Compound & Symmetry & Case & Theory & Remark & Result & expt. \\
\hline
ordered W$_{0.5}$Mo$_{0.5}$SSe & #31 & - & r2SCAN+rVV10 & - & computed largest energy gap near the Fermi level 1.051 eV; computed energy separation between the highest filled and lowest empty states 1.051 eV & W0.5Mo0.5SSe (alloy, P63/mmc): optical gap 1.74 eV (nanostructure, UV-Vis absorbance) \\
La$_5$As$_4$Bi & #166 & neutral missing La atom (VLa) (site 1 of 3), 40 atoms/cell & GGA-PBEsol & - & density of electronic states g(E) within roughly 0.4 eV on either side of the Fermi level 0.453 states/eV per atom & - \\
PbSnRu2O6 & R3 & - & r²SCAN & - & density of electronic states g(E) within roughly 0.4 eV on either side of the Fermi level 0.423 states/eV per atom; spin polarisation of the electronic states near the Fermi level -74.15 %; maximum spin magnetic moment on a single atom 0.728 μB & - \\
ordered GaP$_{0.4}$As$_{0.4}$Sb$_{0.2}$(1 0 0) slab & #5 & film 4.5 angstroms in thickness & MACE-MPA-0+D3(BJ) (machine-learned potential) & - & surface energy σ 1.12 J/m2 & - \\
In$_2$Al$_5$As$_4$Sb$_3$ & #8 & neutral missing As atom (VAs) (site 4 of 4), 42-atom cell, μ$_i$ = μ$_i$(pure element) & r²SCAN & doubtful & E$_{form}$ 4.17 eV & - \\
TiO$_2$-II & #60 & - & vdW-DF3-opt1 & - & computed electronic band gap 2.69 eV & TiO2 (Pbcn): band gap 3.18 eV (powder, nanostructure, valence-loss EELS and UV-VIS diffuse reflectance) \\
Ni$_2$Cu$_2$AlIn$_2$ intermetallic & #38 & - & GGA-PBEsol & - & average volume per atom 13.9 A^3/atom & - \\
BaSr2Cu & R3m & - & r²SCAN & - & density of electronic states g(E) within roughly 0.4 eV on either side of the Fermi level 1.004 states/eV per atom & - \\
NiAlNO(1 0 0) slab & #129 & film 5.3 angstroms in thickness & r²SCAN & - & surface energy σ 0.99 J/m2 & - \\
Ti$_2$MoSb (titanium molybdenum antimonide) & #123 & (1 1 0) facet, film 12.0 angstroms in thickness & GGA-PBEsol & - & surface energy σ 1.43 J/m2 & - \\
Ti4NiGaN2 & P-6m2 & (11-20) surface, 5.9 Å film & LDA & - & density of electronic states g(E) within roughly 0.2 eV on either side of the Fermi level 0.688 states/eV per atom & - \\
Ti$_3$TaC$_2$As$_2$ & #156 & B on the C site (BC) (next to 6 Ti), substituted fraction x = 1/8 & GGA-PBEsol & - & density of electronic states g(E) within roughly 0.4 eV on either side of the Fermi level 0.463 states/eV per atom & - \\
ordered KLiS$_{0.5}$Se$_{0.5}$ & #99 & neutral missing K atom (VK) (14-fold site), 24-atom cell, μ$_i$ = μ$_i$(pure element) & r²SCAN & - & E$_{form}$ 3.01 eV & - \\
Co2AsTe2 & P63/mmc & - & r2SCAN+D3(BJ) & - & ΔH$_f$ -0.18 eV/atom & - \\
ScIn$_3$S$_6$ (scandium indium sulfide) & #11 & Sn on the Sc site (SnSc), substituted fraction x = 1/4 & PET-OMat-S (machine-learned potential) & - & substitution energy E$_{sub}$ 3.80 eV & - \\
Y$_4$PtGa$_3$ intermetallic & #1 & neutral interstitial Pt ($\mathrm{Pt_{i}}$), 32-atom cell, μ$_i$ = μ$_i$(pure element) & SevenNet-l3i5 (machine-learned potential) & - & E$_{form}$ -0.10 eV & - \\